DFT results

Compound, Symmetry, Functional, Result, experimental value
NaCl-type AgI, -, HSE06+D3, calculated minimum direct band gap 3.70 eV; ρ 7.22 g cm⁻³, AgI (P63mc): band gap = 2.8 eV; AgI (phase not stated): density = 5.67 g/cm³ (298 K)
RbTi2O4F, Pna2_1, DFT-HSE06, calculated minimum direct band gap 4.61 eV; calculated fundamental gap including spin–orbit effects 4.61 eV; ρ 3.43 g cm⁻³; energy above the convex hull of competing phases 55 meV/atom, -
BaSrZnTeO6, R-3, DFT-HSE06, calculated minimum direct band gap 4.27 eV; calculated fundamental gap including spin–orbit effects 4.26 eV, -
CuZn4S4Br, P213, DFT-r2SCAN, calculated minimum direct band gap 1.93 eV, -